TcPdO4 (space group P21/c), +1.5% biaxial strain in the (001) plane | MACE-MPA-0 (machine-learned potential) | cell volume per atom 11.7 Å³/atom
hexagonal CaGaSn (space group P63/mmc), at 3 GPa | PET-MAD-S 1.6 (machine-learned potential) | cell volume per atom 24.0 Å³/atom
monoclinic Li2NiBr5 (space group Cm), +0.8% biaxial strain in the (010) plane | DFT-PBEsol | cell volume per atom 24.6 Å³/atom
1T-MoS2, at 2 GPa | r²SCAN+rVV10 | cell volume per atom 17.2 Å³/atom; vs measured: MoS2 (R3m) at ambient pressure: volume = 17.68 Å³/atom (diffraction)
HfV2C2 (space group R-3m), -3% uniaxial strain along [11-20] | DFT (r2SCAN) | cell volume per atom 11.4 Å³/atom
cubic CoCu4In (space group F-43m), +0.8% biaxial strain in the (001) plane | DFT-PBEsol | cell volume per atom 12.9 Å³/atom
trigonal ordered Sc0.5Al2.5BN4 (space group P3m1) | DFT (r2SCAN) | cell volume per atom 9.8 Å³/atom
trigonal KMgBiI6 (space group P312) | DFT (r2SCAN) | cell volume per atom 44.4 Å³/atom
ε-Ag3Sn (space group Pmmn), +1% biaxial strain in the (100) plane | hybrid DFT (HSE06) | cell volume per atom 19.3 Å³/atom; vs measured: unstrained Ag3Sn (Pmmn): volume = 18.49 Å³/atom (diffraction)
monoclinic CsNaZnS2 (space group C2/c), -3% uniaxial strain along [100] | DFT (r2SCAN) | cell volume per atom 26.0 Å³/atom
orthorhombic ZrGeSiN4 (space group Imma), -0.5% biaxial strain in the (001) plane | DFT (r2SCAN) | cell volume per atom 10.7 Å³/atom
cubic W3Pb (space group Pm-3n) | DFT (r2SCAN) | cell volume per atom 17.3 Å³/atom
NbRu5PtAl5 (space group I-4m2) | SevenNet-l3i5 (machine-learned potential) | cell volume per atom 14.2 Å³/atom
rhombohedral CrTi2NbN4 (space group R3m) | DFT-PBEsol | cell volume per atom 9.4 Å³/atom
Sr2PdPt5Al4 (space group Cmmm) | DFT (r2SCAN) | cell volume per atom 18.3 Å³/atom
orthorhombic SrSnO3 (space group Imma), at 5 GPa | DFT (r2SCAN) | cell volume per atom 13.0 Å³/atom; vs measured: SrSnO3 (Pnma) at ambient pressure: volume = 13.13 Å³/atom (diffraction)